Simulation summary

formula & space group & case & theory & remark & work function Φ [eV] & measured \\
\hline
RhAl3 & Pm-3m & (111) surface, 4.4 Å film & DFT (PBE) & - & 4.75 & - \\
GeSSe & - & As substitutional on Se (As_Se) in a sheet, 1 in 12 & DFT (LDA) & doubtful & 6.01 & - \\
AsNbPTa & Imm2, orthorhombic & (010) face, 3.4 Å film & DFT (LDA) & doubtful & 5.14 & - \\
Bi2In2Ni3 & C2/m, monoclinic & (001) face, 10.4 Å film & DFT (PBE) & - & 4.17 & - \\
Cu2Sb-type AlGeMn & P4/nmm, tetragonal & (100) face, 7.8 Å film & vdW-DF2 & - & 4.51 & - \\
body-centered cubic Mo & - & (110) face, 4.4 Å film & DFT (LDA) & - & 4.66 & work function 4.95 eV ((110) face) \\
CuO & P6_3mc, hexagonal & (10-10) face, 8.1 Å film & DFT (LDA) & - & 6.08 & CuO (C2/c): work function 5.34 eV (photoelectric threshold of semiconductor, surface possibly not fully clean) \\
rutile VO2 & P42/mnm & (100) surface, 9.2 Å film & DFT (PBE) & - & 5.76 & VO2 (P21/c): work function 4.81 eV \\
L11 CoPt & - & (11-20) face, 9.3 Å film & DFT (PBEsol) & - & 4.82 & - \\
As2C2Te & P-3m1, trigonal & 2D sheet, 2 layers & PBE+D3(BJ) & - & 4.62 & - \\
Co2NiSi6 & I4/mmm, tetragonal & (100) face, 3.8 Å film & DFT (PBEsol) & - & 4.81 & - \\
Nb2P3Ta & P-6m2, hexagonal & (11-20) face, 6.7 Å film & DFT (PBE) & - & 4.11 & - \\